## tetragonal Hf2CO (I41/amd, #141)
PBEsol results
remark: without LO-TO splitting
highest optical phonon frequency at Γ: 660 1/cm

## CaRh2TlGe (I4mm), at 5 GPa
SevenNet-0 (machine-learned potential) results
remark: without LO-TO splitting
highest optical phonon frequency at Γ: 271 1/cm

## scheelite-type lanthanum arsenate, at 1.5 gigapascals
PBEsol results
remark: without LO-TO splitting
highest optical phonon frequency at Γ: 808 1/cm

## orthorhombic scandium digermanide (ScGe2) (Cmcm, #63), under biaxial strain of +1% in the (001) plane
PET-OMat-S (machine-learned potential) results
remark: without LO-TO splitting
highest optical phonon frequency at Γ: 257 1/cm

## RbWF6 (R-3), on the lattice of RbCrF6
HSE06 results
remark: without LO-TO splitting
highest optical phonon frequency at Γ: 706 1/cm

## SrMgLaIn (P4mm)
PET-MAD-S 1.6 (machine-learned potential) results
remark: without LO-TO splitting
highest optical phonon frequency at Γ: 174 1/cm

## tetragonal NiRu2W (P4/mmm, #123)
r2SCAN results
remark: without LO-TO splitting
highest optical phonon frequency at Γ: 235 1/cm

## monoclinic SnThRb2S4 (P2/m, #10)
r2SCAN results
remark: without LO-TO splitting
highest optical phonon frequency at Γ: 288 1/cm

## Nb2PtPd3 (Pmm2)
PBEsol results
remark: without LO-TO splitting
highest optical phonon frequency at Γ: 211 1/cm

## trigonal Zr3Mo2Ti3C8 (P3m1, #156)
r2SCAN results
remark: without LO-TO splitting
highest optical phonon frequency at Γ: 746 1/cm

## rhombohedral BiZn2SbO6 (R-3, #148)
PBEsol+U+D3(BJ) results
remark: without LO-TO splitting
highest optical phonon frequency at Γ: 648 1/cm

## orthorhombic IrOI2 (Immm, #71)
HSE06+D3(BJ) results
remark: without LO-TO splitting
highest optical phonon frequency at Γ: 799 1/cm

## tetragonal Ga4Ta4Sc3Hf (I4mm, #107), [100] axis strained uniaxially by -3%
PBEsol results
remark: without LO-TO splitting
highest optical phonon frequency at Γ: 266 1/cm

## cubic tin(IV) sulfide (SnS2) (Fd-3m, #227), -3.6% axial strain along [001] at fixed cross-section
CHGNet 0.3.0 (machine-learned potential) results
remark: without LO-TO splitting
highest optical phonon frequency at Γ: 288 1/cm
experiment: unstrained SnS2 (P-3m1): highest zone-centre phonon = 339 cm⁻¹ (single crystal, room-temperature far-infrared reflectivity)

## tetragonal CdMgSr10 (I4/mmm, #139)
r2SCAN results
remark: without LO-TO splitting
highest optical phonon frequency at Γ: 162 1/cm

## Co2Si (Fm-3m), +2% biaxial strain in the (001) plane
PBEsol results
remark: without LO-TO splitting
highest optical phonon frequency at Γ: 421 1/cm

## orthorhombic Bi4YLa3 (Cmmm, #65), strained +6.75% in shear between [100] and [001]
HSE06 results
remark: without LO-TO splitting
highest optical phonon frequency at Γ: 161 1/cm

## tetragonal TaCo2Si2 (I4/mmm, #139)
HSE06 results
remark: without LO-TO splitting
highest optical phonon frequency at Γ: 578 1/cm

## orthorhombic Al3Ru4Nb (Pmmm, #47)
SevenNet-0 (machine-learned potential) results
remark: without LO-TO splitting
highest optical phonon frequency at Γ: 343 1/cm

## ZrPtGeSi (Pmn21)
PBEsol results
remark: without LO-TO splitting
highest optical phonon frequency at Γ: 352 1/cm

## rhombohedral Ca4TeSe3 (R-3m, #166), at the lattice parameters of Sr4TeSe3
PBEsol results
remark: without LO-TO splitting
highest optical phonon frequency at Γ: 210 1/cm

## orthorhombic Zn3CdSeTeS2 (Pmm2, #25)
PET-OMat-S (machine-learned potential) results
remark: without LO-TO splitting
highest optical phonon frequency at Γ: 289 1/cm

## trigonal TeP2O6F2 (P-3, #147), under biaxial strain of +1% in the (0001) plane
SevenNet-0+D3(BJ) (machine-learned potential) results
remark: without LO-TO splitting
highest optical phonon frequency at Γ: 954 1/cm

## MgCd3S4 (P-43m)
r2SCAN results
remark: without LO-TO splitting
highest optical phonon frequency at Γ: 331 1/cm